DFT results

## Mg4Ag4SbAs3 [P-43m]
PBEsol results
Debye temperature ΘD from the average sound velocity: 201.3 K

## delafossite CuAlO2 [R-3m]
SevenNet-l3i5 (machine-learned potential) results
arithmetic mean of the Voigt and Reuss shear moduli: 72.28 GPa
E_VRH: 190.2 GPa
c11: 276.6 GPa
c12: 79.30 GPa
c13: 95.03 GPa
c33: 518.9 GPa

## cubic BaF2, at 5 GPa
PBEsol+D3(BJ) results
calculated band gap Eg: 7.17 eV
measured: BaF2 (Fm-3m) at ambient pressure: band gap 10.59 eV

## hexagonal diamond Si
r2SCAN results
atomic volume: 20.1 A^3/atom
measured: Si (Fd-3m): volume 20.02 Å³/atom (298 K, diffraction)

## Ti2RuMo [P4/mmm]
SevenNet-l3i5 (machine-learned potential) results
c44: 40.22 GPa
νH: 0.380
longitudinal wave velocity of the polycrystalline aggregate: 5.633 km s⁻¹
vt (polycrystal): 2.475 km s⁻¹
Debye temperature ΘD from the average sound velocity: 336.2 K

## NaCl-type SrTe, +2.4% biaxial strain in the (110) plane
GW (G₀W₀@PBE) results
calculated band gap Eg: 2.72 eV
measured: unstrained SrTe (Fm-3m): smallest direct gap 3.6 eV (optical spectroscopy)

## YB2 [P6/mmm], on the lattice of ScB2
r2SCAN results
resistivity–mean free path product in the basal plane: 9.041 10⁻¹⁶ Ω m²
ρ × λ parallel to the c axis: 12.55 10⁻¹⁶ Ω m²

## AlBPSb [P3m1], +0.8% uniaxial strain along [0001]
PBEsol results
bulk modulus B: 88 GPa

## CuAu-ordered GaAlN2 [P-4m2], +2.4% biaxial strain in the (001) plane, other dimensions held
HSE06 results
calculated smallest direct gap: 3.808 eV

## delafossite LaCuO2 [R-3m]
HSEsol results
calculated smallest direct gap: 4.077 eV

## TaW2 [I4/mmm]
MACE-MPA-0 (machine-learned potential) results
c44: 106.4 GPa
νH: 0.330
longitudinal wave velocity of the polycrystalline aggregate: 5.207 km s⁻¹
vt (polycrystal): 2.623 km s⁻¹
Debye temperature ΘD from the average sound velocity: 342.6 K

## antifluorite Rb2S [Fm-3m], +0.75% uniaxial strain along [001]
PBE results
remark: doubtful
reciprocal of the direction-averaged inverse hole effective mass: 2.709 m₀